RbCaAuS$_{2}$ in Cmme by RS-DDH → calculated smallest direct gap 4.291 eV
Mg$_{2}$CdHg$_{4}$S$_{7}$ in R3m, biaxially strained by +1.5% in the (0001) plane by HSE06 → calculated smallest direct gap 1.067 eV, elastic strain energy 3.612 meV per atom, mean in-plane normal stress in the tension-positive convention 1.540 GPa
Zn$_{3}$As$_{2}$O$_{8}$ in P$\bar{1}$ by r2SCAN → calculated smallest direct gap 2.951 eV
Ra$_{2}$ZrSnO$_{6}$ in Fm$\bar{3}$m, biaxially strained by +1% in the (001) plane by r2SCAN+D3(BJ) → calculated smallest direct gap 4.294 eV
rock-salt strontium oxide in Fm$\bar{3}$m, -1.6% uniaxial deformation along [111] by HSE06 → calculated smallest direct gap 4.864 eV; vs lab value: SrO (Fm-3m): smallest direct gap = 5.79 eV (at X, at an unstated temperature, by optical measurements, on a single crystal)
CsCdCuSe$_{2}$ in Cmme, cell parameters taken from CsMgCuSe$_{2}$ by HSE06 → calculated smallest direct gap 3.066 eV
Cs2Li2Cd2Se3S in C2 by r2SCAN → calculated smallest direct gap 2.340 eV
AlB$_{2}$P$_{3}$ in P3m1 by HSE03 (remark: doubtful) → calculated smallest direct gap 1.396 eV
Ga$_{2}$Al$_{2}$Te$_{3}$Se$_{3}$ in Cm by DD-PBE0 → calculated smallest direct gap 1.413 eV
cinnabar-type mercury telluride by WC → calculated smallest direct gap 0.542 eV; vs lab value: HgTe (F-43m): band gap = 0.0 eV (300 K)
Ba$_{6}$HfO$_{8}$ in Fm$\bar{3}$m by OFR2 → calculated smallest direct gap 2.504 eV
Na$_{2}$ZrBr$_{6}$ in Fm$\bar{3}$m by r2SCANh → calculated smallest direct gap 3.638 eV
rhombohedral tungsten disulfide, +6.75% [11$\bar{2}$0]/[0001] shear strain by PBEsol → calculated smallest direct gap 1.905 eV; vs lab value: unstrained WS2 (3R, R3m): smallest direct gap = 2.06 eV (77 K, A exciton transition energy, exciton binding not added)
RbPbTlBr$_{6}$ in P312, biaxially strained by +0.75% in the (11$\bar{2}$0) plane by GW (G0W0@r2SCAN) → calculated smallest direct gap 3.630 eV
RbInO2 in R3m by HSE06 → calculated smallest direct gap 3.759 eV
MgV$_{2}$S$_{6}$ in C2/m, biaxially strained by +1.5% in the (001) plane by r2SCAN → calculated smallest direct gap 0.952 eV
Li2MgZnH6 in R3, at 6 GPa by evGW0@r2SCAN → calculated smallest direct gap 5.381 eV
Rb2NaTlI4 in P2/m by DSH+SOC → calculated smallest direct gap 5.104 eV
Ge3Se2Te in P21/m by HSE06 → calculated smallest direct gap 0.774 eV
CsRbLiRhBr$_{6}$ in P3m1 by PBEsol → calculated smallest direct gap 1.450 eV
gallium nitride in P4$_{2}$/mnm by HSE06 → calculated smallest direct gap 3.194 eV; vs lab value: GaN (hexagonal, P63mc): band gap = 3.5 eV (0 K)
K$_{2}$BaSnI$_{6}$ in R3, -1.6% uniaxial deformation along [11$\bar{2}$0] by HSE06 → calculated smallest direct gap 3.652 eV, elastic strain energy 0.382 meV per atom, σ$_{uniaxial}$ (tensile > 0) -0.152 GPa
K$_{2}$PdO$_{2}$ in Cmc2$_{1}$ by HLE17 → calculated smallest direct gap 1.779 eV
CsScCdF6 in P312 by r2SCAN+SOC → calculated smallest direct gap 5.976 eV